Simulation summary

BiSb3S6 (space group P21/m, No. 11) by Kwant, on bands from HSE06 with spin-orbit coupling (remark: or less, for an indirect gap, without phonons) → forward-bias peak tunneling current -6 log₁₀ of A/cm²
Ti2CN (space group R-3m, No. 166) by r2SCAN+DMFT at 600 K with no U on the anions, paramagnetic, from the conductivity under 0.5 eV → plasma energy ħω_p from σ_1(ω) below 0.5 eV in dynamical mean-field theory 5.87 eV
Mg3NiO4 (space group Pm-3m, No. 221) by the spin-polarised Bethe-Salpeter equation (on G0W0's levels from HSE06) → lowest crystal-field (d-d) exciton energy calculated with the BSE 1.19 eV
K2Cu3Ge5O14 (space group P-1, No. 2) by r2SCAN+U with the gap of HSE06, with independent particles → k (film, λ = 193 nm) 0.35, real part of the film's complex refractive index at 193 nm 1.93
ordered In0.75Ga0.25N (space group Cm, No. 8) by r²SCAN → clamped-ion dielectric permittivity ε(∞) 8.22, lowest zone-center optical phonon frequency 90 cm^-1, top of the phonon spectrum at Γ with the LO–TO correction applied 636 cm^-1, max. principal static dielectric constant ε_s 14.0
Ga2TeSe2 (space group Cc, No. 9) by r²SCAN → bulk elastic modulus 34 GPa
AuGeTe (space group P213, No. 198) by r2SCAN+rVV10 → plasma frequency ω_p along a 3.63 eV, plasma frequency along the b axis 3.63 eV, c-axis plasma frequency 3.63 eV, largest principal value of the plasma frequency tensor 3.63 eV
cubic perovskite BaNbO3 (space group Pm-3m) by phonons alone in r2SCAN, at 300 K → electron mean free path λ at room temperature (r2SCAN, with any SOC correction) 16.0 nm, ρ_ph(300 K) 9.94 μΩ-cm
HfZrN (space group Pmn21, No. 31) by r2SCAN, from the optical spectrum → Drude plasma frequency 3.84 eV
Ag2CdSiTeSe3 (space group P1, No. 1), (011) surface plane by r²SCAN (remark: may be polar) → surface energy γ 0.31 J m-2
CsScMo2O8 (space group P-3m1) by r²SCAN → net spin moment 0.00 μB/atom
ZnTi4N3 (space group P63/mmc, No. 194) by r2SCAN+DMFT at 600 K with no U on the anions, paramagnetic, from the conductivity under 0.5 eV → plasma energy ħω_p from σ_1(ω) below 0.5 eV in dynamical mean-field theory 3.98 eV
Mg2Ga2Te5 (space group P-3m1, No. 164) by rev-vdW-DF2 → net spin moment 0.00 μB/atom
ZnSn2Sb3 (space group P-4m2, No. 115) by r2SCAN+rVV10 → computed bandgap 0.00 eV
Nb5Ga3 (space group I4/mcm, No. 140), (211) surface plane by GGA-PBEsol → surface energy γ 2.49 J m-2
Sr5Ta4O15 (space group P-3m1) by r2SCANh (remark: without LO-TO splitting) → highest Γ-point phonon frequency 915 cm^-1
Pr12Ni6Ge (space group Im-3), (100) surface, no spin by r²SCAN → surface energy γ 0.97 J m-2
NaCu5O2(SeO3)2Cl3 (space group Pnma, No. 62) by r2SCAN+U → crystallographic density D_x 4.05 g cm⁻³, signed distance to the hull of all other phases (positive above) 10 meV/atom
scheelite-type ZrGeO4, (001) surface plane by r²SCAN → ionization energy 7.82 eV
Ba2Cu7(AsO4)6 (space group P-1, No. 2) by r2SCAN+U → formation enthalpy -1.51 eV/atom
Na2Ca3I8 (space group R-3m, No. 166) by HSE → computed E_g (direct) 4.96 eV, crystallographic density D_x 3.55 g cm⁻³, signed distance to the hull of all other phases (positive above) 18 meV/atom
Hg2ZnS3 (space group Cmc21, No. 36) by an optimally tuned hybrid with spin-orbit coupling → computed bandgap 1.46 eV
AsPO5 (space group P212121) by r²SCAN → V/N 11.3 Å3/atom [experimental value: volume 11.14 Å³/atom (diffraction)]
MgZn2Se3 (space group Cmc21) by r2SCAN+rVV10 → bulk elastic modulus 61 GPa
Ca5Au2 (space group C2/c), (100) surface by r²SCAN → surface energy γ 0.57 J m-2
fluorite CaF2, wavelength: 589 by HSE06 with independent particles → linear absorption coefficient at a wavelength of 589 nm from HSE06 hybrid-functional bands 0 per μm, independent-particle optical dielectric constant from the HSE06 band structure 2.10, Abbe number ν_d calculated with HSE06 bands 113.4 [experimental value: electronic permittivity 2.036 (extrapolated from visible refractive index, refractive index dispersion)]
Tm4B6O15 (space group C2/c, No. 15) by DD-r2SCANH (remark: 4f levels left out) → computed bandgap 9.03 eV
Ca3Ni2Zn2P4 (space group P-3m1) by r²SCAN → shear modulus G 49 GPa, modulus of elasticity 124 GPa
Sc2TeS2 (space group Immm, No. 71) by r2SCAN+rVV10 → bulk elastic modulus 57 GPa
LaZrSbO6 (space group P312, No. 149) by r²SCAN → net spin moment 0.00 μB/atom
TbPd2Cu3 (space group P6/mmm) by r²SCAN (remark: 4f moments left out) → net spin moment 0.00 μB/atom
CaV3O6 (space group P21/c, No. 14) by r2SCAN+U → bulk elastic modulus 171 GPa